Task: estimate the DFT-PBEsol result for Ag2 Be1 Br1 I3 [Cm, #8].
Answer: longitudinal sound speed in the polycrystalline material 2.277 km/s, transverse sound velocity vt of the polycrystalline aggregate 1.123 km/s and Debye temperature from elastic wave velocities 118.0 K

Q: What does MACE-MPA-0 (machine-learned potential) give for NbVTa2 [Fm-3m]?
A: The longitudinal sound speed in the polycrystalline material is 4.306 km/s, the transverse sound velocity vt of the polycrystalline aggregate is 1.782 km/s and the Debye temperature from elastic wave velocities is 233.5 K.

Task: estimate the DFT-PBEsol result for antifluorite Mg2Ge [Fm-3m].
Answer: longitudinal sound speed in the polycrystalline material 5.940 km/s, transverse sound velocity vt of the polycrystalline aggregate 3.696 km/s and Debye temperature from elastic wave velocities 436.7 K
Experiment gives Mg2Ge (Fm-3m) a Debye temperature of 492 K (from elastic constants measured by sound velocities at 80-300 K).

Q: What does DFT-PBEsol give for Al1 Ga1 O6 Si2 [P31m, #157]?
A: The longitudinal sound speed in the polycrystalline material is 8.177 km/s, the transverse sound velocity vt of the polycrystalline aggregate is 4.501 km/s and the Debye temperature from elastic wave velocities is 662.9 K.

Q: What does DFT-PBEsol give for Cs1 Rb1 S1 Sb2 Te3 [P1, #1]?
A: The longitudinal sound speed in the polycrystalline material is 1.959 km/s, the transverse sound velocity vt of the polycrystalline aggregate is 1.051 km/s and the Debye temperature from elastic wave velocities is 102.1 K.

Q: What does DFT-PBEsol give for Al1 Nb2 O8 Sc1 [P2, #3]?
A: The longitudinal sound speed in the polycrystalline material is 7.683 km/s, the transverse sound velocity vt of the polycrystalline aggregate is 3.813 km/s and the Debye temperature from elastic wave velocities is 576.8 K.

Q: What does DFT-HSE06 give for Ag1 Au1 Bi2 O4 [C2/m, #12]?
A: The longitudinal sound speed in the polycrystalline material is 2.870 km/s, the transverse sound velocity vt of the polycrystalline aggregate is 1.523 km/s and the Debye temperature from elastic wave velocities is 191.6 K.

Q: What does DFT-PBEsol give for Ga1 In1 Mo2 O6 [Pm, #6]?
A: The longitudinal sound speed in the polycrystalline material is 4.573 km/s, the transverse sound velocity vt of the polycrystalline aggregate is 2.267 km/s and the Debye temperature from elastic wave velocities is 322.7 K.